Calculated properties

hcp Cd (P63/mmc) was studied in r2SCAN, where its phonon resistivity ρ_ph perpendicular to c at T = 300 K equals 11.77 μΩ·cm, its phonon-limited electrical resistivity ρ_c at 300 K equals 19.36 μΩ·cm, its total EPC strength λ equals 0.816 and its electron mean free path λ (300 K) equals 9.746 nm. Experiment gives it a resistivity of 6.8 μΩ cm (hexagonal, single crystal, in the basal plane, 293 K), a resistivity of 7.79 μΩ cm (hcp, along c, 298 K) and an electron–phonon coupling constant of 0.38 (by McMillan's formula, inverted McMillan formula from Tc and the Debye temperature).

WMo3 (P4/mmm) was studied in r2SCAN, where its phonon resistivity ρ_ph perpendicular to c at T = 300 K equals 6.302 μΩ·cm, its phonon-limited electrical resistivity ρ_c at 300 K equals 6.687 μΩ·cm, its total EPC strength λ equals 0.370 and its electron mean free path λ (300 K) equals 13.13 nm.

VB2 (vanadium diboride) (R-3m) was studied in PBEsol (remark: doubtful), where its phonon resistivity ρ_ph perpendicular to c at T = 300 K equals 26.92 μΩ·cm, its phonon-limited electrical resistivity ρ_c at 300 K equals 21.02 μΩ·cm, its total EPC strength λ equals 0.091 and its electron mean free path λ (300 K) equals 26.11 nm. Measurements on VB2 (P6/mmm) find a resistivity of 16 μΩ cm.

Within r2SCAN, TiW2 (P-3m1) is found to have a phonon resistivity ρ_ph perpendicular to c at T = 300 K of 15.20 μΩ·cm, a phonon-limited electrical resistivity ρ_c at 300 K of 16.20 μΩ·cm, a total EPC strength λ of 0.449 and an electron mean free path λ (300 K) of 5.519 nm.

Within r2SCAN, MoSb (P-6m2) is found to have a phonon resistivity ρ_ph perpendicular to c at T = 300 K of 23.59 μΩ·cm, a phonon-limited electrical resistivity ρ_c at 300 K of 22.18 μΩ·cm, a total EPC strength λ of 0.356 and an electron mean free path λ (300 K) of 7.695 nm.

hexagonal rhenium diboride (at 8 GPa) was studied in r2SCAN, where its phonon resistivity ρ_ph perpendicular to c at T = 300 K equals 11.56 μΩ·cm, its phonon-limited electrical resistivity ρ_c at 300 K equals 2.702 μΩ·cm, its total EPC strength λ equals 0.224 and its electron mean free path λ (300 K) equals 19.05 nm.

Ti2CSn MAX phase (+2% uniaxial strain along [0001]) was studied in PBEsol, where its phonon resistivity ρ_ph perpendicular to c at T = 300 K equals 11.94 μΩ·cm, its total EPC strength λ equals 0.267 and its electron mean free path λ (300 K) equals 10.18 nm.

CaSi2 (calcium disilicide) (I41/amd) was studied in PBEsol, where its phonon resistivity ρ_ph perpendicular to c at T = 300 K equals 23.37 μΩ·cm, its phonon-limited electrical resistivity ρ_c at 300 K equals 42.71 μΩ·cm, its total EPC strength λ equals 0.417 and its electron mean free path λ (300 K) equals 8.230 nm. In the lab, CaSi2 (6-layer polytype, R-3m) shows a resistivity of 63 μΩ cm (single crystal, 295 K).

Within PBEsol, CoRuAl2 (P4/mmm) (1 + 1 superlattice) is found to have a phonon resistivity ρ_ph perpendicular to c at T = 300 K of 9.895 μΩ·cm, a phonon-limited electrical resistivity ρ_c at 300 K of 8.858 μΩ·cm, a total EPC strength λ of 0.225 and an electron mean free path λ (300 K) of 12.28 nm.

Within PBEsol, Ta2W3 (R-3m) is found to have a phonon resistivity ρ_ph perpendicular to c at T = 300 K of 4.639 μΩ·cm, a phonon-limited electrical resistivity ρ_c at 300 K of 5.376 μΩ·cm, a total EPC strength λ of 0.174 and an electron mean free path λ (300 K) of 23.69 nm. In experiments on Ta0.4W0.6 (alloy, Im-3m), the resistivity is 22.5 μΩ cm (polycrystal, powder metallurgy, read from smoothed curve).

Within PBEsol, α-titanium (P63/mmc) (at 4.5 GPa) is found to have a phonon resistivity ρ_ph perpendicular to c at T = 300 K of 49.25 μΩ·cm, a phonon-limited electrical resistivity ρ_c at 300 K of 46.21 μΩ·cm, a total EPC strength λ of 0.646 and an electron mean free path λ (300 K) of 2.652 nm. In the lab, Ti (P63/mmc) at ambient pressure shows a resistivity of 48 μΩ cm (single crystal, along c, 273 K) and an electron–phonon coupling constant of 0.38 (by McMillan's formula, from Tc and Debye temperature, mu* = 0.13). In the lab, Ti (hexagonal, P63/mmc) at ambient pressure shows a resistivity of 45.4 μΩ cm (single crystal, in the basal plane, 298 K).

CaRh2P2 (I4/mmm) was studied in PBEsol, where its phonon resistivity ρ_ph perpendicular to c at T = 300 K equals 86.95 μΩ·cm, its phonon-limited electrical resistivity ρ_c at 300 K equals 31.97 μΩ·cm, its total EPC strength λ equals 0.508 and its electron mean free path λ (300 K) equals 5.329 nm.